DFT results

GGA-PBEsol run on FeCoNi₃(112̄0) surface [R3m, rhombohedral], 6.1-Å-thick slab finished: work function = 4.5 eV
HSE run on NiO [R3̄m, rhombohedral], point defect Ca_Ni, substitution level 1/14 finished: calculated maximum bandgap in the neighbourhood of the Fermi energy = 4.514 eV, calculated ε(lowest unoccupied) − ε(highest occupied) = 4.514 eV, net μ_spin per cell = 2 μ_B, maximum spin magnetic moment on a single atom = 1.696 μ_B [expt.: undoped NiO (R-3m): band gap = 4.0 eV (powder, O K-edge x-ray emission and absorption)]
GGA-PBEsol run on Cu8P [I4/mmm], (100) surface, 7.6 Å film finished: surface formation energy = 1.7 J/m2
HISS run on TaAlB(001) surface [Cmcm, orthorhombic], 7.7-Å-thick slab finished: density of electronic states g(E) within roughly 0.2 eV on either side of the Fermi level = 0.237 states/eV per atom
HSE run on TaNb2Mo3 [Amm2], (010) surface, 8.0 Å film finished: calculated E_gap = 0.0 eV
HSEsol run on Sc₂Pd₃Al(101̄0) surface [P3̄m1, trigonal], 7.8-Å-thick slab finished: work function = 3.8 eV
DFT-LDA run on NbRhNi(100) surface [Amm2, orthorhombic], 17.3-Å-thick slab finished: work function = 4.8 eV
r²SCAN run on Co2B [I4/mcm], F substituting for B, 1 in 8 finished: substitution energy E_sub = 1.9 eV
N12 run on Ti₂Ru₃IrAl₂ [P4/mmm, tetragonal], point defect Co_Ru (next to 4 Al and 4 Ti), substitution level 1/12 finished: density of electronic states g(E) within roughly 0.4 eV on either side of the Fermi level = 0.309 states/eV per atom
SevenNet-0 (machine-learned potential) run on CdHgZnS₃ [P2₁, monoclinic] finished: ΔE_f = -0.5 eV/atom
WC run on Al₂PBi [I4̄2d, tetragonal] finished: calculated E_gap = 0.9 eV
r²SCAN run on SrH4N2 [I41/amd], (001) surface, 13.6 Å film finished: calculated E_gap = 2.5 eV
HSE run on Fr₃KBr₃Cl [Amm2, orthorhombic] finished: ρ = 4.304 g/cm^3, mean nearest-neighbor separation = 3.508 angstrom, a-axis length = 5.126 angstrom, b-axis lattice constant = 14.39 angstrom, unit cell dimension c = 10.29 angstrom, average distance between Br and its 6 nearest neighbours = 3.639 angstrom
HSE run on Ti₅Rh₄Pd(101) surface [P4/mmm, tetragonal], 11.5-Å-thick slab finished: work function = 3.7 eV
mBEEF run on Pd₃NiSe₆ [R3, rhombohedral], point defect Br_Se (site 1 of 2), substitution level 1/24 (remark: doubtful) finished: density of electronic states g(E) within roughly 0.4 eV on either side of the Fermi level = 0.479 states/eV per atom
GGA-PBEsol run on Cu2Al2Se3Te [C2] (remark: doubtful) finished: ε(0) = 11